Computed values

crystal; symmetry; case; method; remark; result; expt.
Zn2InPN4; Pmn21; -; r2SCAN+rVV10; -; volume 11 Å³/atom; -
Al2BiSb; P-4m2; -; r2SCAN+rVV10; -; volume 30 Å³/atom; -
Zr4FeN2; Cmcm; -; r2SCAN; -; formation energy -1.2 eV/atom; -
Ti3MoB4; Pm; -; r2SCAN; -; volume 10 Å³/atom; -
Ag3SbTe3; R3c; (01-12) slab; r2SCAN+rVV10; -; surface energy 0.3 J/m2; -
InSn4Te5; R-3m; -; r2SCAN+rVV10; -; bulk modulus 47 GPa; -
HfSiS; P4/nmm; -; r2SCAN; -; bulk modulus 140 GPa; -
cubic Ca3N2; -; (111) slab; r2SCAN+rVV10; -; ionization energy 2.5 eV; -
Ac5Ir2O12; C2/m; -; r2SCAN; -; bulk modulus 129 GPa; -
B2 ZrRu; Pm-3m; -; r2SCAN; -; "spin polarisation of the current, negative for the minority spin 0.00 %; lowest plasma frequency of any direction 4.84 eV; highest plasma frequency of any direction 4.84 eV; resistivity times mean free path 17.4 10⁻¹⁶ Ω m²; resistivity times mean free path, along the best axis 17.4 10⁻¹⁶ Ω m²; resistivity times mean free path, along the worst axis 17.4 10⁻¹⁶ Ω m²"; -
FeAl3; P42/mnm; -; Boltzmann equation in the hybrid HSE06; -; "share of the lattice thermal conductivity that is tunnelling between modes at 300 K by the Boltzmann equation in HSE06 3.74 %; ratio of the best direction's lattice thermal conductivity to the worst's at 300 K by the Boltzmann equation in HSE06 1.24; lattice thermal conductivity in its worst direction at 300 K by the Boltzmann equation in HSE06 8.94 W/(m K); mean width of the phonons, as a share of their frequency, at 300 K by the Boltzmann equation in HSE06 0.97 %; mean lattice thermal conductivity in HSE06 at 300 K 10.35 W/(m K)"; FeAl3 (C2/m): thermal conductivity = 7.95 W/(m K) (thin reaction layer between steel and cast Al)
TiPd5Si; P4/mmm; -; r2SCAN; -; calculated band gap 0.0 eV; -
AgCdGaS3; Cm; -; HSE06; -; calculated band gap 1.5 eV; -
SmTi4N6; Cmcm; -; r2SCAN; -; bulk modulus 236 GPa; -
PaZrTc2; P21/m; -; r2SCAN; -; volume 19 Å³/atom; -
inverse perovskite Sr3GeO; Pnma; -; HSE06 with spin-orbit coupling where it matters, averaged at 300 K, over all directions; -; mean hole mass in HSE06 0.30 mₑ; -
TiVN2; R-3m; -; PBEsol; -; bulk modulus 323 GPa; -
CdInSbTe; R3m; -; r2SCAN; -; bulk modulus 42 GPa; -
HfMoSb4; Cm; -; r2SCAN; without scattering by electrons; "lattice thermal conductivity along a at 300 K by the Boltzmann equation in r2SCAN 7.59 W/(m K); lattice thermal conductivity along b at 300 K by the Boltzmann equation in r2SCAN 7.04 W/(m K); lattice thermal conductivity along c at 300 K by the Boltzmann equation in r2SCAN 7.88 W/(m K); mean lattice thermal conductivity with one isotope of each element at 300 K by the Boltzmann equation in r2SCAN 7.57 W/(m K); lattice thermal conductivity in its best direction at 300 K by the Boltzmann equation in r2SCAN 7.88 W/(m K)"; -
Tm2SnTe; R-3m; -; r2SCAN+rVV10; -; volume 29 Å³/atom; -
Ba3Pt4In4; Immm; -; PBEsol; -; "logarithmic mean energy of the phonons that couple 8.4 meV; product of λ and the phonons' mean square energy 36 meV²"; -
CaBi2; Cmcm; -; r2SCAN+rVV10; -; calculated band gap 0.0 eV; band gap = 0 eV (a metal, no gap)
orthorhombic Sr2Ge; Pnma; -; r2SCAN+rVV10; -; bulk modulus 31 GPa; -
VWO5; P4/n; -; Boltzmann equation in r2SCAN+U+rVV10; without scattering by spins; "lattice thermal conductivity in r2SCAN+U with dispersion forces at 300 K in the worst direction 2.51 W/(m K); ratio of the lattice thermal conductivity in r2SCAN+U with dispersion forces at 300 K in the best direction to that in the worst 2.62; mean lattice thermal conductivity in r2SCAN+U with dispersion forces at 300 K 5.22 W/(m K)"; -